Calculated properties

(110)-oriented B1 NZr surface, film thickness 8.1 Å / optB88-vdW / calculated electronic band gap 0.00 eV [measured: bulk NZr (Fm-3m): band gap = 0 eV (a metal, no gap)]
(10-10)-oriented MgPtScSi surface [P63mc], film thickness 7.5 Å / PW91 / calculated electronic band gap 0.00 eV
Al2CS [R3m] / HSE06 / calculated electronic band gap 1.71 eV
CsCl-type RbBr [Pm-3m], (110) surface, 14.4 Å film / PBE0@PBE / calculated electronic band gap 5.61 eV [measured: bulk RbBr (rocksalt, Fm-3m): band gap = 7.4 eV]